With DFT-LDA, we obtain for trigonal MgZn3S4 [P3m1, No. 156] a volume of 19.3 Å³/atom.

With DFT (PBEsol), we obtain for monoclinic CHf2O6 [C2, No. 5] a volume of 13.2 Å³/atom.

Calculations on hexagonal ZnTe [P6222, No. 180] with r2SCAN meta-GGA yield a volume of 25.9 Å³/atom. In the lab, ZnTe (F-43m) shows a volume of 28.22 Å³/atom (diffraction).

With DFT (PBEsol), we obtain for trigonal Ta2N [P-3m1, No. 164] (-2.4% [0001] uniaxial strain) a volume of 13.1 Å³/atom.